Computed values

## Ti-Ir-Al compound TiIr3Al8 (space group Cmmm, No. 65)
MACE-MPA-0 (machine-learned potential) results
incompressibility: 134 GPa

## CuK2SbBr6 (space group Fm-3m, No. 225)
MACE-MPA-0 (machine-learned potential) results
volume per atom: 33.0 A^3/atom

## silver copper iodide AgCuI2, isolated sheet
DFT (PBE) results
electron affinity χ: 3.41 eV

## CoMgGeO4 (space group Imma, No. 74), (010) in-plane biaxial strain of +1%
r2SCAN meta-GGA results
highest spin magnetic moment among all atomic sites: 2.437 Bohr magnetons

## calcium iron aluminum oxide CaFeAlO4 (space group Ccc2, No. 37)
r2SCAN meta-GGA results
highest spin magnetic moment among all atomic sites: 4.010 Bohr magnetons

## NiWO4 (space group P2/c), -0.75% biaxial strain in the (001) plane
r2SCAN meta-GGA results
highest spin magnetic moment among all atomic sites: 1.659 Bohr magnetons
E_strain: 1.293 meV atom⁻¹
average in-plane normal stress (+ tensile, − compressive): -2.302 GPa
measured: unstrained NiWO4 (P2/c): ordered moment 2.25 μB (single crystal, for Ni, single-crystal neutron diffraction)

## Al2CdSiO6 (space group P-6m2, No. 187)
DFT (PBEsol) results
E_form: -2.02 eV/atom

## MoSeTe (space group P-6m2, No. 187)
DFT (PBE) results
remark: doubtful: it includes the strain energy of another functional's geometry
E_form: -0.45 eV/atom

## lead pyrophosphate (space group P2_1/c, No. 14), (001) in-plane biaxial strain of +3%
HSE06@PBE results
calculated E_g (direct): 5.296 eV

## Au-Cu-Sn compound AuCuSn2 (space group P-31m, No. 162)
DFT (PBEsol) results
E_form: -0.14 eV/atom

## zirconium titanium nitride Zr3TiN4 (space group P4/mmm, No. 123), (001) in-plane biaxial strain of +0.75%
PET-MAD-S 1.6 (machine-learned potential) results
min. optical phonon freq. at Γ (imag. as negative): 120.5 cm⁻¹

## ScNbFe4 (space group P-6m2), at 7.5 GPa
revPBE results
calculated E_g: 0.00 eV

## C54-titanium disilicide, under 4.5 GPa pressure
r2SCAN meta-GGA results
volume per atom: 13.6 A^3/atom
measured: TiSi2 (Fddd) at ambient pressure: volume 14.14 Å³/atom (diffraction)

## Ta-Nb-W-Mo compound Ta3NbWMo3 (space group Cmm2, No. 35), (001) in-plane biaxial strain of +1%
PET-OMAD-S (machine-learned potential) results
E_strain: 2.400 meV atom⁻¹
average in-plane normal stress (+ tensile, − compressive): 2.376 GPa

## strontium mercury silicide SrHg2Si2 (space group Imm2, No. 44)
SevenNet-l3i5 (machine-learned potential) results
E_form: -0.15 eV/atom

## Ge2BiGaTe5 (space group P3m1, No. 156), P3m1 ordered phase, 30% dissimilar pairs
DFT-LDA results
remark: doubtful: it includes the strain energy of another functional's geometry
energy relative to the P3m1 ordering with 20% unlike pairs: 3.201 meV atom⁻¹

## 4H-silicon carbide
DFT (PBEsol) results
incompressibility: 222 GPa
measured: bulk modulus 220 GPa (4H, 300 K)

## gadolinium cerium oxide Gd3CeO4 (space group Amm2, No. 38)
SevenNet-0 (machine-learned potential) results
E_form: -2.75 eV/atom

## MoTaGeSi3 (space group Amm2, No. 38), (001) in-plane biaxial strain of +1.5%
DFT (PBEsol) results
volume per atom: 14.6 A^3/atom

## Ni6CSn2 (space group P-62m)
MACE-MPA-0 (machine-learned potential) results
E_form: 0.05 eV/atom

## Pt4Ni4Pd3Si5 (space group Pm)
DFT (PBE) results
density of states within about 0.4 eV of the Fermi energy: 0.495 states/eV per atom

## tantalum chromium carbide TaCr4C5 (space group R-3m, No. 166), FM state
DFT (PBEsol) results
remark: doubtful
net magnetization: 0.48 μ_B/atom

## TaZrCaKO6 (space group F-43m, No. 216), under 6 GPa pressure
DFT (PBEsol) results
volume per atom: 12.8 A^3/atom

## Ti-Ta-Mo compound TiTaMo6 (space group P4/mmm, No. 123)
EAM (force field) results
volume per atom: 16.0 A^3/atom

## lead iron niobium oxide Pb2FeNbO6 (space group Pmm2, No. 25), AFM, alternating (001) planes
DFT (PBEsol) results
highest spin magnetic moment among all atomic sites: 3.528 Bohr magnetons
energy relative to the ferromagnetically initialized state: -57.36 meV per Fe atom
measured: PbFe0.5Nb0.5O3 (alloy, rhombohedral perovskite, R3): ordered moment 2.55 μB (polycrystal, for Fe, 4.2 K, neutron diffraction)

## Hg2Zn2Se3Te (space group Pm, No. 6), under 6 GPa pressure
HSE06 hybrid DFT results
calculated E_g (direct): 0.839 eV

## barium calcium titanium oxide BaCaTi2O6 (space group P4/mmm, No. 123), (001) in-plane biaxial strain of +3%
DFT (PBEsol) results
volume per atom: 12.5 A^3/atom

## titanium tantalum niobium carbide TiTaNbC3 (space group I4mm, No. 107), (001) in-plane biaxial strain of -1.6%
DFT (PBEsol) results
volume per atom: 10.4 A^3/atom

## V2TaNbO8 (space group C2/m), +3% uniaxial strain along [100]
DFT (PBE) results
longest Nb bond length in the first coordination shell: 2.017 Å
mean lateral strain ε_lat: -1.128 %

## silver copper sulfide (space group Cmcm, No. 63), (010) in-plane biaxial strain of -1.2%
DFT-LDA results
remark: doubtful: it relaxed to a cell whose proportions differ from the given one's by over 8%; without LO-TO splitting
highest-frequency Γ mode without LO–TO splitting: 329 cm⁻¹

## Th2Ga (space group I4/mcm)
PET-MAD-S 1.6 (machine-learned potential) results
remark: without LO-TO splitting
highest-frequency Γ mode without LO–TO splitting: 155 cm⁻¹

## magnesium zinc oxide MgZn2O3 (space group Imm2, No. 44)
DFT (PBE) results
cell parameter a: 3.278 Å
lattice parameter b: 9.799 Å
lattice constant c: 4.599 Å
volumetric mass density: 4.566 g/cm^3
mean nearest-neighbour distance: 1.991 Å
min. Mg–1NN distance: 1.980 Å